First-principles data

When Si3As3N in P63/m (+1.5% biaxial strain parallel to (0001)) is calculated with DFT (r2SCAN), the lattice strain perpendicular to the (0001) planes is -1.191 %. We ran DFT (r2SCAN) on AuAg2In2 in Aea2 (at 4 GPa) (remark: doubtful) and found that its DOS within ~0.2 eV of E_F is 0.360 states/eV per atom. We ran SevenNet-l3i5 (machine-learned potential) on HfSiC2 in R3m (remark: without LO-TO splitting) and found that its highest phonon wavenumber at q = 0 (without LO–TO splitting) is 800 cm⁻¹. When Mg3Zn2O5 in R-3m is calculated with DFT (PBE), the E_form is -2.12 eV per atom. We ran PET-OMat-S (machine-learned potential) on EuH2 in Fm-3m and found that its E_form is -0.59 eV per atom. When Sr2SnPbO6 in P4mm is calculated with SevenNet-0 (machine-learned potential), the lowest optical-branch frequency at the BZ center (negative for an imaginary mode) is 38.71 cm⁻¹. When GaAl5As6 in Cm (-2% uniaxial deformation along [100]) is calculated with PET-OMAD-S (machine-learned potential), the strain-induced change in total energy is 2.712 meV/atom and the applied uniaxial stress (σ > 0 for tension) is -1.878 GPa. We ran vdW-DF-C09 on HfZr3N4 in Cmmm and found that its DOS within ~0.2 eV of E_F is 0.320 states/eV per atom. We ran DFT (r2SCAN) on Fe2Zn2OF6 in Fd-3m and found that its maximum spin magnetic moment on a single atom is 3.710 μB. When Sn2TiTaO6 in Pmm2 (+2% biaxial strain in the (001) plane) is calculated with rSCAN, the DOS within ~0.2 eV of E_F is 0.354 states/eV per atom. We ran LAK on Hf5C2N3 in R-3m (-2.4% biaxial strain parallel to (0001)) and found that its DOS within ~0.2 eV of E_F is 0.222 states/eV per atom. When ZrGe3O8 in P-4m2 is calculated with optB88-vdW, the hole effective mass (harmonic mean over directions) is 2.946 m_0. When W2IrPt in Pmm2 is calculated with DFT (PBEsol), the atomic volume is 14.9 Å3/atom. When Os2AgZn4Ga in R-3m is calculated with PET-MAD-S 1.6 (machine-learned potential), the atomic volume is 14.1 Å3/atom. When NaLaFeTaO6 in F-43m (at 6 GPa) is calculated with DFT (PBEsol) (remark: doubtful), the net magnetic moment μ is 0.10 μ_B/atom. We ran r²SCAN+rVV10 on In2FeF4 in I4/mmm and found that its DOS within ~0.2 eV of E_F is 0.565 states/eV per atom, its spin polarization near the Fermi level is -92.65 % and its maximum spin magnetic moment on a single atom is 3.481 μB. When GaAlPSb in P3m1 is calculated with MACE-MPA-0 (machine-learned potential), the atomic volume is 25.1 Å3/atom. When AgCuSn2 in P4mm is calculated with DFT (LDA), the calculated VBM–CBM gap is 0.00 eV. When A15 Nb3Ir (+1.2% biaxial strain parallel to (001)) is calculated with DFT (PBEsol), the atomic volume is 16.9 Å3/atom. Measurements on unstrained Nb3Ir (Pm-3n) find a volume of 16.92 Å³/atom (diffraction). When IrRh2Al3 in C2/m (-3.6% biaxial strain parallel to (001)) is calculated with DFT (PBEsol), the atomic volume is 12.6 Å3/atom. When MgZn5O6 in P3m1 (+2% biaxial strain parallel to (0001)) is calculated with DFT (PBEsol), the hole effective mass (harmonic mean over directions) is 0.571 m_0, the strain-induced change in total energy is 5.933 meV/atom and the average in-plane normal stress (+ tensile, − compressive) is 4.039 GPa. We ran DFT (PBE) on Cd2MgS2Se in Imm2 (remark: doubtful: the cell isn't fully relaxed) and found that its hole effective mass (harmonic mean over directions) is 0.360 m_0. We ran DFT (PBE) on Ti5C2N3 in I4/mmm (-1% biaxial strain in the (110) plane) and found that its DOS within ~0.2 eV of E_F is 0.328 states/eV per atom, its strain-induced change in total energy is 3.845 meV/atom and its average in-plane normal stress (+ tensile, − compressive) is -6.619 GPa. We ran SCAN on GeSc2SeTe3 in Imm2 and found that its calculated lowest direct bandgap is 0.683 eV.